Crystal  Space group  Case  Functional  Result  measured
AsGaIn2Sb2  No. 156  -  r2SCAN  cell parameter a 4.436 Å; c 10.88 Å; density ρ 5.533 g/cm³; mean nearest-neighbour distance 2.661 Å; shortest nearest-neighbor distance 2.638 Å  -
niobium molybdenum selenide NbMo3Se8  No. 187  Sc on the Nb site, on 1 of 4 sublattice sites  PBE+D3(BJ)  cell parameter a 3.325 Å; c 25.36 Å; mean distance between the dopant and its 6 nearest neighbours 2.619 Å; per-atom volume change ΔV/V_0 0.874 %  -
CoFe  -  (110) film, about 12 Å thick  LDA  cell parameter a 2.763 Å; unit cell dimension b 3.907 Å; mean nearest-neighbour distance 2.362 Å; geometric thickness (center to center of the outermost atoms) 9.835 Å  -
gallium aluminum arsenide Ga2AlAs3  No. 6  Si on the As site (site 5 of 6), on 1 of 12 sublattice sites  PBE  cell parameter a 7.027 Å; unit cell dimension b 4.061 Å; c 10.01 Å; mean distance between the dopant and its 4 nearest neighbours 2.436 Å; per-atom volume change ΔV/V_0 -0.222 %  -
ordered Ge0.75Si0.25  No. 156  Mn on the Si site, on 1 of 9 sublattice sites  PBE  cell parameter a 4.008 Å; c 6.616 Å; mean distance between the dopant and its 4 nearest neighbours 2.454 Å; per-atom volume change ΔV/V_0 0.170 %  -
Ti-Nb-Al compound TiNbAl6  No. 12  -  PBE  cell parameter a 9.462 Å; unit cell dimension b 3.842 Å; c 7.693 Å; density ρ 3.935 g/cm³; mean nearest-neighbour distance 2.714 Å; conventional unit-cell parameter β 114.0 °  -
CuTi2S4  I41/amd  Sn substituting for Ti, 1 in 8  PBEsol  cell parameter a 7.039 Å; c 9.948 Å; mean distance between the dopant and its 6 nearest neighbours 2.588 Å; per-atom volume change ΔV/V_0 2.325 %  -
ordered Hg0.5Zn0.5Se  No. 160  -  r2SCAN  cell parameter a 4.175 Å; c 20.70 Å; density ρ 6.761 g/cm³; mean nearest-neighbour distance 2.510 Å; shortest nearest-neighbor distance 2.441 Å  -
Ge5HfN8  I-4  Sb substituting for Ge (site 2 of 2), 1 in 10  r2SCAN  cell parameter a 7.048 Å; c 6.953 Å; mean distance between the dopant and its 4 nearest neighbours 2.133 Å; per-atom volume change ΔV/V_0 3.001 %  -
scandium indium aluminum nitride Sc2In2AlN5  No. 12  -  r2SCAN  cell parameter a 10.59 Å; unit cell dimension b 3.184 Å; c 7.773 Å; density ρ 6.087 g/cm³; mean nearest-neighbour distance 2.181 Å; conventional unit-cell parameter β 119.9 °  -
bismuth oxyselenide  No. 139  Cl on the Se site, on 1 of 5 sublattice sites  PBE  cell parameter a 3.968 Å; c 12.23 Å; mean distance between the dopant and its 20 nearest neighbours 3.604 Å; per-atom volume change ΔV/V_0 0.687 %  -
ordered W0.8Mo0.2N  No. 187  B on the N site (site 1 of 3), on 1 of 20 sublattice sites  r2SCAN  cell parameter a 2.871 Å; c 14.41 Å; mean distance between the dopant and its 6 nearest neighbours 2.197 Å; per-atom volume change ΔV/V_0 0.535 %  -
γ-phosphorus(V) nitride  No. 44  O on the N site (site 3 of 3), on 1 of 20 sublattice sites  PBEsol  cell parameter a 2.609 Å; unit cell dimension b 12.98 Å; c 4.426 Å; mean distance between the dopant and its 2 nearest neighbours 1.630 Å; per-atom volume change ΔV/V_0 0.497 %  -
ordered GeS0.5Te0.5  No. 8  I on the S site, biaxially strained by -2% in (100) (hexagonal {0001}), doped with 8.33% iodine  PBEsol  cell parameter a 7.425 Å; unit cell dimension b 3.902 Å; c 6.664 Å; mean distance between the dopant and its 3 nearest neighbours 2.937 Å; per-atom volume change ΔV/V_0 2.455 %  -
CSi5  No. 119  P on the Si site (site 2 of 3), on 1 of 45 sublattice sites  PBEsol  cell parameter a 3.567 Å; c 15.35 Å; mean distance between the dopant and its 4 nearest neighbours 2.271 Å; per-atom volume change ΔV/V_0 -0.350 %  -
molybdenum monoarsenide  No. 194  -  PBEsol  cell parameter a 3.312 Å; c 13.34 Å  -
niobium disilicide  No. 151  vanadium on the Nb site, on 1 of 9 sublattice sites  PBEsol  cell parameter a 4.748 Å; c 6.545 Å; mean distance between the dopant and its 10 nearest neighbours 2.639 Å; per-atom volume change ΔV/V_0 -1.332 %  -
MgSeO4  Cmcm  V substituting for Se, 1 in 6  PBE  cell parameter a 5.508 Å; unit cell dimension b 8.374 Å; c 6.674 Å; mean distance between the dopant and its 4 nearest neighbours 1.721 Å; per-atom volume change ΔV/V_0 0.490 %  -
ordered W0.75Mo0.25B2  No. 156  O on the B site (site 6 of 8), with 12.5% oxygen  PBE  cell parameter a 3.019 Å; mean distance between the dopant and its 3 nearest neighbours 2.091 Å  -
ordered In0.875Al0.125N  No. 6  Ga on the In site (site 2 of 7), on 1 of 14 sublattice sites  PBE  cell parameter a 6.070 Å; unit cell dimension b 3.495 Å; c 11.34 Å; mean distance between the dopant and its 4 nearest neighbours 2.009 Å; per-atom volume change ΔV/V_0 -1.922 %  -
STeW  No. 187  I on the Te site, on 1 of 8 sublattice sites  PBE+D3(BJ)  cell parameter a 3.311 Å; c 12.92 Å; per-atom volume change ΔV/V_0 -0.066 %  -
IrCu2Al3  C2/m  Cd substituting for Al (14-fold site), 1 in 12  PBEsol  cell parameter a 4.214 Å; unit cell dimension b 12.66 Å; c 2.989 Å; mean distance between the dopant and its 14 nearest neighbours 2.813 Å; per-atom volume change ΔV/V_0 1.725 %  -
Pt-Ga compound PtGa4  No. 68  -  PBEsol  cell parameter a 5.473 Å; unit cell dimension b 11.55 Å; c 5.545 Å; density ρ 8.979 g/cm³; mean nearest-neighbour distance 2.571 Å; average distance from Pt to its 8 nearest neighbors 2.580 Å  -
CHf2Si  No. 44  O on the C site, on 1 of 8 sublattice sites  r2SCAN  cell parameter a 3.103 Å; unit cell dimension b 7.531 Å; c 5.054 Å; mean distance between the dopant and its 2 nearest neighbours 2.147 Å; per-atom volume change ΔV/V_0 1.672 %  -
magnesium zinc oxide Mg5ZnO6  No. 12  Au on the Mg site (site 3 of 3), with 10% gold  PBEsol  cell parameter a 13.09 Å; unit cell dimension b 3.045 Å; c 6.075 Å; mean distance between the dopant and its 6 nearest neighbours 2.279 Å; per-atom volume change ΔV/V_0 4.404 %  -
ordered Sn0.3Si0.2Ge0.5  No. 160  -  PBEsol  cell parameter a 4.171 Å; c 51.02 Å  -
MnCoPd6  P4/mmm  -  PBEsol  cell parameter a 3.819 Å; c 7.690 Å; density ρ 11.14 g/cm³; mean nearest-neighbour distance 2.689 Å; average distance from Mn to its 12 nearest neighbors 2.722 Å  -
chromium iron oxide CrFeO3  No. 148  Co on the Fe site, on 1 of 8 sublattice sites  r2SCAN  cell parameter a 4.997 Å; c 13.60 Å; mean distance between the dopant and its 3 nearest neighbours 1.957 Å; per-atom volume change ΔV/V_0 -0.371 %  -
Ge3Si4  No. 44  -  PBEsol  cell parameter a 3.917 Å; unit cell dimension b 3.920 Å; c 38.76 Å  -
matlockite-type bismuth(III) oxyiodide  -  -  PBE+D3(BJ)  cell parameter a 4.002 Å; c 9.118 Å  a = 3.994, c = 9.155 Å (295 K, diffraction)
Ge2N2O  No. 44  -  PBE  cell parameter a 3.099 Å; unit cell dimension b 9.325 Å; c 4.930 Å; density ρ 4.413 g/cm³; mean nearest-neighbour distance 1.807 Å; average distance from Ge to its 4 nearest neighbors 1.835 Å  -
Co  Fm-3m  -  PBE  cell parameter a 3.514 Å; density ρ 9.020 g/cm³; mean nearest-neighbour distance 2.485 Å; shortest nearest-neighbor distance 2.485 Å  a = 3.544 Å (β, fcc, 298 K), density = 8.8 g/cm³ (fcc, 298 K)